First-principles data

[r2SCAN+SOC] tetragonal CaV2Ga4 (I4/mmm), (101) face, 4.0 Å film: work function = 4.6 eV
[vdW-DF3-opt1] D024 TiPt3 (P63/mmc), (0001) face, 11.2 Å film: work function = 5.5 eV [experiment: TiPt3 (Pm-3m): work function 5.02 eV (single crystal, (111) face, ultraviolet photoelectron spectroscopy)]
[DFT-r2SCAN] tetragonal Hf2PdCu (P4/mmm), (110) face, 4.6 Å film: work function = 4.0 eV
[HSE12s] rhombohedral Fe2Co2Ni (R3m), (11-20) face, 3.7 Å film: work function = 3.7 eV
[DFT-PBEsol] trigonal TaV3Ga2C2 (P3m1), (11-20) face, 4.4 Å film: work function = 4.0 eV
[DFT-HSE06] rhombohedral LaRhCuZn (R3m), (11-20) face, 8.5 Å film: work function = 3.4 eV
[DFT-r2SCAN] BaCd, (110)-oriented film, about 9 Å thick, with Sr for the outermost Ba: work function = 2.9 eV
[DFT-PBEsol] Ti2NiZn5 (I4/mmm), (100) surface, 9.6 Å film: work function = 4.2 eV
[WC] trigonal Ca3Zn2Ga (P-3m1), (11-20) face, 7.7 Å film: work function = 2.5 eV
[DFT-HSE06] zinc thioindate, In-site Hg (Hg_In) (4-fold site) in a sheet, 1 in 8 (remark: doubtful): work function = 6.2 eV
[DFT-r2SCAN] tetragonal HfPdCu (I4mm), (110) face, 9.5 Å film: work function = 4.3 eV
[SG4] AgCu3 (P4/nmm), (100) surface, 6.8 Å film: work function = 4.2 eV
[DFT-r2SCAN] monoclinic Ta2Nb9 (C2/m), (001) face, 6.2 Å film: work function = 3.7 eV
[DFT (LDA)] Sc5SbTe4 (I4/m), (100) surface, 9.2 Å film: work function = 3.6 eV
[r2SCAN+D3(BJ)-ATM] tetragonal Zr6MoRh (I4/mmm), (100) face, 11.6 Å film: work function = 4.0 eV
[r2SCAN+D4] monoclinic LaGa3 (C2/m), (001) face, 6.9 Å film: work function = 4.0 eV
[r2SCAN+SOC] orthorhombic ScPtIn2 (Cmcm), (001) face, 15.1 Å film: work function = 4.1 eV
[DFT-PBEsol] trigonal HfTi3As2P2 (P3m1), (11-20) face, 3.6 Å film: work function = 4.8 eV
[vdW-DF-C09] CdSnSeTe (R3m), sheet, 3 layers (remark: doubtful): work function = 4.6 eV
[r2SCAN+rVV10] NbRh3 (Pm-3m), (311) surface, 4.6 Å film: work function = 4.4 eV
[DFT-PBEsol] orthorhombic Pt5NiGeSi2 (Amm2), (010) face, 17.3 Å film: work function = 5.3 eV
[DFT-PBEsol] orthorhombic WMoGe2Si2 (Amm2), (010) face, 9.2 Å film: work function = 4.4 eV
[BEEF-vdW] tetragonal Ba8Mg (I4/mmm), (100) face, 14.2 Å film: work function = 2.5 eV
[r2SCAN+rVV10] monoclinic TiV4Cr (C2/m), (010) face, 4.1 Å film: work function = 4.5 eV
[r2SCAN+rVV10] tetragonal Co8Al (I4/mmm), (001) face, 7.0 Å film: work function = 4.4 eV
[DFT-PBEsol] monoclinic Y2NiSi2 (C2/m), (001) face, 8.8 Å film: work function = 3.1 eV
[DFT-r2SCAN] CrB2 (R-3m), (11-20) surface, 8.7 Å film (remark: doubtful): work function = 5.1 eV [experiment: CrB2 (P6/mmm): work function 3.36 eV]
[DFT-PBEsol] Ti6Bi2N, (0001) film, about 14 Å thick (on the ordered crystal's own axes), with Sb for the outermost Bi: work function = 4.0 eV
[DFT-HSE06] rhombohedral V2AlN (R-3m), (11-20) face, 7.1 Å film: work function = 3.8 eV
[DFT-r2SCAN] Ti2PtNi2, (100) film, about 10 Å thick (on the ordered crystal's own axes): work function = 3.9 eV
[DFT-r2SCAN] tetragonal Mg4Bi2N (I4/mmm), (100) face, 10.9 Å film: work function = 4.2 eV
[DFT-PBEsol] tetragonal ZrV2Ru3 (P4/mmm), (110) face, 8.4 Å film: work function = 4.5 eV